Simulation summary

We ran r²SCAN on Rh2Ir2Si3As in Pc and found that its volume per atom is 14.4 Å^3/atom.
We ran r2SCAN+rVV10 on TiBe3 in R-3m and found that its volume per atom is 10.2 Å^3/atom.
When monoclinic AlGaNdO$_{6}$Tb in P2$_{1}$ is calculated with HSE, the volume per atom is 10.9 Å^3/atom.
We ran r²SCAN on monoclinic Cs$_{2}$HfPtTe$_{4}$ in P2/m and found that its volume per atom is 37.5 Å^3/atom.
We ran HSE on rhombohedral N$_{2}$SnZr in R3m and found that its volume per atom is 16.6 Å^3/atom.
We ran r2SCAN+rVV10 on Ba5Zn3O in P4/nmm and found that its volume per atom is 32.3 Å^3/atom.
We ran r2SCAN+rVV10 on hexagonal Ag$_{11}$Cd$_{10}$Rb$_{3}$ in P-6 and found that its volume per atom is 27.6 Å^3/atom.
When orthorhombic La$_{12}$Ni$_{16}$Sb$_{3}$Sn$_{29}$Sr$_{4}$ in Cmm2 is calculated with GGA-PBEsol, the volume per atom is 23.1 Å^3/atom.
We ran r2SCAN+rVV10 on tetragonal AgCuGeS$_{4}$Sr in I-4 and found that its volume per atom is 20.9 Å^3/atom.
When CuAsSe in Pnma is calculated with r2SCAN+rVV10, the volume per atom is 21.1 Å^3/atom. In the lab, CuAsSe (Pbcn) shows a volume of 21.29 Å³/atom (diffraction).
When tetragonal CSi in P4$_{2}$/mnm is calculated with r²SCAN, the volume per atom is 10.7 Å^3/atom. Experiment gives CSi (27-layer polytype, R3m) a volume of 10.34 Å³/atom (diffraction).
When tetragonal HfNiPd in P4/nmm is calculated with r²SCAN, the volume per atom is 15.4 Å^3/atom.
When tetragonal CuMg$_{2}$N$_{2}$ in I4/mmm is calculated with r2SCAN+rVV10, the volume per atom is 11.2 Å^3/atom.
We ran r²SCAN on rhombohedral B$_{6}$In$_{2}$O$_{12}$Si in R-3 and found that its volume per atom is 11.3 Å^3/atom.
We ran r²SCAN on Hf4TlC2Bi3 in P-3m1 and found that its volume per atom is 22.9 Å^3/atom.
We ran r²SCAN on LuMnP in Pnma and found that its volume per atom is 16.5 Å^3/atom.